Y6InBiO2 (Fm-3m, no. 225), -0.5% [110] uniaxial strain by AM05 => density of states within about 0.2 eV of the Fermi level 0.914 states/eV per atom
Al4Si4AsP3 (Cm, no. 8) by r2SCAN (remark: doubtful) => electron effective mass 0.34 m_e
Cu3Sn (P63/mmc), +0.75% shear strain between [1-100] and [11-20] by r2SCAN+rVV10 (remark: doubtful) => density of states within about 0.2 eV of the Fermi level 0.279 states/eV per atom
Ca4Cu2SbAsBi2 (Cm) by r2SCAN+SOC => density of states within about 0.2 eV of the Fermi level 0.420 states/eV per atom
LaPdBi2 (P4/nmm, no. 129) by N12 => density of states within about 0.2 eV of the Fermi level 0.677 states/eV per atom
Na5InO4 (C2/m, no. 12) by r2SCAN+D3(BJ)-ATM (remark: doubtful: it includes the strain energy of another functional's geometry) => formation energy -1.50 eV/atom
La2Ag4ZnIn3 (Amm2), +4.5% shear strain between [100] and [010] by HSE06 => theoretical band gap 0.00 eV
Ba2MgS3 (Immm, no. 71) by MACE-MPA-0 (machine-learned potential) => lowest optical phonon at the zone centre (negative if imaginary) -162.6 cm⁻¹
CaAg5 (F-43m) by PET-OMAD-S (machine-learned potential) => bulk modulus 80 GPa
Na2LaBiTe4 (P2/m) by r2SCAN => mean distance from Te to its 6 nearest neighbours 3.241 Å
InGa5P3Bi3 (P3m1) by r2SCAN+SOC => volume 26.8 Å³/atom
CaZnO2 (P4/mmm, no. 123) by LDA => theoretical band gap 0.93 eV
CoAu3 (P4/mmm, no. 123) by PBEsol (remark: not the ground state; without LO-TO splitting) => highest zone-center phonon 214 cm-1
1T-PdSe2, pressurized to 15 GPa by PET-MAD-S 1.6 (machine-learned potential) => lowest optical phonon at the zone centre (negative if imaginary) 124.0 cm⁻¹
Sc4Se5S (Pm, no. 6) by r2SCAN (remark: without LO-TO splitting) => highest zone-center phonon 336 cm-1
H2SeCl (P1) by r2SCAN0 => theoretical band gap 4.62 eV
wurtzite AlN, shear strain of +0.75% between the [0001] and [1-100] directions by MEAM (force field) => energy relative to the unstrained cell 0.127 meV/atom, shear stress 0.519 GPa
MgMnNi4Au2N2 (I4/mmm, no. 139) by PBEsol+DMFT (remark: not the ground state) => largest lasting moment of a d shell in the paramagnet 3.450 μB, largest instantaneous moment of a d shell 3.625 μB
InGa3Al2N6 (P-4m2, no. 115) by r2SCAN (remark: doubtful) => hole mass (harmonic mean over directions) 0.577 m_e
beta-V2O5 (P21/m, no. 11), +1.2% [100] uniaxial strain by LDA => theoretical band gap 1.30 eV [measured: unstrained V2O5 (orthorhombic Pmmn): optical gap 2.08 eV (powder, 300 K, UV-vis diffuse reflectance)]
BeZnTe2 (Cm) by PET-OMat-S (machine-learned potential) => shear modulus (Hill average) 29.14 GPa, Young's modulus (Hill average) 73.00 GPa, Poisson's ratio (Hill average) 0.253, longitudinal speed of sound in a polycrystal 4.087 km/s, transverse speed of sound in a polycrystal 2.351 km/s, elastic Debye temperature 262.5 K
InAl4BP6 (P3m1, no. 156) by HSE06 => theoretical smallest direct gap 1.050 eV
FrMnCl3 (P63/mmc) by PBEsol (remark: not the ground state) => formation energy -1.49 eV/atom
Mg5ZnTe6 (P-31m, no. 162), [0001] axis strained by +2%, remaining dimensions unchanged by r2SCAN => theoretical band gap 0.30 eV
CuRh3 (I4/mmm, no. 139) by PET-OMAD-S (machine-learned potential) => formation energy 0.04 eV/atom
CaLiZrIn (F-43m, no. 216) by HSE12s+SOC => elastic constant C44 44.22 GPa, Poisson's ratio (Hill average) 0.236, longitudinal speed of sound in a polycrystal 4.689 km/s, transverse speed of sound in a polycrystal 2.757 km/s, elastic Debye temperature 315.2 K
Na2MgC2O6 (R-3, no. 148) by HSE06 => theoretical band gap 6.52 eV
Ag2ZnPbTe4 (I-4) by r2SCAN => formation energy -0.23 eV/atom
Cs2SICl3Br2 (Fmm2, no. 42) by r2SCAN => hole mass (harmonic mean over directions) 1.129 m_e, highest zone-centre vibration of the computed cell 311.1 cm⁻¹, energy of mixing from Cs2SCl4Br2 and Cs2SI4Br2 in the I4/mmm structure 14.12 meV/atom
Ca2PtN2 (I4/mmm) by SevenNet-l3i5 (machine-learned potential) => elastic constant C44 30.98 GPa, Poisson's ratio (Hill average) 0.259, longitudinal speed of sound in a polycrystal 4.381 km/s, transverse speed of sound in a polycrystal 2.499 km/s, elastic Debye temperature 324.2 K
MgZn4O5 (C2/m) by rigid-ion Morse (force field) (remark: without LO-TO splitting) => highest zone-center phonon 670 cm-1
MoRh2Zn (P4/mmm, no. 123) by PET-MAD-S 1.6 (machine-learned potential) => formation energy -0.34 eV/atom